Computed values

| Crystal | Space group | Case | Functional | Result | experiment |
|---|---|---|---|---|---|
| zinc-blende ZnS | F-43m | - | r2SCAN | mean atomic volume 19.6 A^3/atom | volume = 20.51 Å³/atom (diffraction) |
| orthorhombic Bi24V2O41 | P222 | - | HSE06 | density 8.72 g/cm^3; formation energy ΔE_cp relative to the most competing phases -4 meV/atom | - |
| spinel CuTi2S4 | Fd-3m | - | PBEsol | density 3.97 g/cm^3; formation energy ΔE_cp relative to the most competing phases -23 meV/atom; density of states at the Fermi level 0.62 per eV per atom | - |
| monoclinic Ni3PtSi4 | P2_1/m | - | r2SCAN | bulk modulus 184 GPa | - |
| hexagonal LaPd5 | P6/mmm | - | r2SCAN | rigidity modulus 47 GPa; E 126 GPa | - |
| TiFeGe | Ima2 | no spin | r2SCAN | density 7.29 g/cm^3; cohesive energy 4.80 eV per atom; density of states at the Fermi level 0.386 per eV per atom | - |
| NbPtGe | Pnma | (012) surface | r2SCAN | work function Φ 4.52 eV | - |
| tetragonal Fe8Ga | I4/mmm | - | r²SCAN+DMFT at 600 K with a fixed double counting | magnetic-ion share of the DMFT DOS at the gap edge where that share is smaller (0 if gapless or if a wide band sets the gap) 0.00 % | - |
| tetragonal Zn4BeS5 | I-4m2 | - | G0W0@r²SCAN | calculated minimum direct gap minus fundamental gap from G0W0, excluding exciton binding 0.00 eV | - |
| orthorhombic As2Se5 (diarsenic pentaselenide) | Fdd2 | - | diffusion Monte Carlo on cohesion (with LDA's fixed nodes, against r²SCAN+rVV10) | DMC correction to the cohesive energy -0.18 eV per atom | - |
| tetragonal Zn4MnTe4Se | I-4 | - | HSE06 | calculated band gap 2.44 eV | - |
| orthorhombic AgInSnS4 | Imma | - | r2SCAN | bulk modulus 71 GPa | - |
| CaO3 | Aea2 | - | r2SCAN | mean atomic volume 12.1 A^3/atom | - |
| cubic NaSrP | F-43m | - | AFQMC on cohesion (against r²SCAN) | auxiliary-field quantum Monte Carlo correction to the cohesive energy -0.04 eV per atom | - |
| trigonal Y3ZnIn2 | P-3m1 | - | r2SCAN | mean atomic volume 25.3 A^3/atom | - |
| chalcopyrite LiInTe2 | I-42d | - | r²SCAN+rVV10 | density 4.79 g/cm^3; formation energy ΔE_cp relative to the most competing phases -31 meV/atom; cohesive energy 3.07 eV per atom | density = 4.87 g/cm³ (tetragonal) |